First-principles data

Crystal, Symmetry, System, experimental value, Method, Result
BaAg2O2, I41/amd, "neutral O vacancy, O-rich", -, HSE06 hybrid DFT, formation energy 2.58 eV
nevskite (bismuth monoselenide), P-3m1, -, "formation enthalpy -48.1 kJ/mol (298.15 K, direct synthesis calorimetry)", r²SCAN+D4, formation energy -0.36 eV per atom
YNi6Ge4, P-6m2, -, -, r2SCAN meta-GGA, net magnetic moment 0.00 μB per atom
Zn2GeO4 (zinc germanate), Pnma, -, "Zn2GeO4 (R-3): bulk modulus 117.8 GPa (powder, 295 K, synchrotron X-ray diffraction in a diamond anvil cell)", r²SCAN+rVV10, bulk modulus 60 GPa